Computed values

KLaS2 in R-3m; r2SCAN+rVV10; mean atomic volume 29 Å³ per atom; vs measured: volume 28.79 Å³/atom (300 K, diffraction)
LiYbW2O8 in P2/c, monoclinic; r²SCAN; mean atomic volume 12 Å³ per atom; vs measured: volume 11.82 Å³/atom (diffraction)
yttrium scandate (YScO3) in P6_3cm, hexagonal; r²SCAN; mean atomic volume 13 Å³ per atom
pyrochlore In2Ru2O7; r²SCAN; mean atomic volume 11 Å³ per atom
SrMn3(CO3)4 in R32, rhombohedral; r2SCAN+U; mean atomic volume 11 Å³ per atom
SrHfGeO5 in C2/c, monoclinic; r²SCAN; mean atomic volume 14 Å³ per atom
Ag3(SO4)F in P-43m; r²SCAN; mean atomic volume 14 Å³ per atom
CmCl3 in P6_3/m, hexagonal; r²SCAN; mean atomic volume 25 Å³ per atom
Y4N2Te2S in C2/m, monoclinic; r²SCAN; mean atomic volume 24 Å³ per atom
C40 titanium disilicide; r²SCAN; mean atomic volume 14 Å³ per atom; vs measured: TiSi2 (Fddd): volume 14.14 Å³/atom (diffraction)
Nb3S2 in I4/mmm, tetragonal; r2SCAN+rVV10; mean atomic volume 17 Å³ per atom
InAl(BO3)2 in R-3, rhombohedral; r²SCAN; mean atomic volume 9 Å³ per atom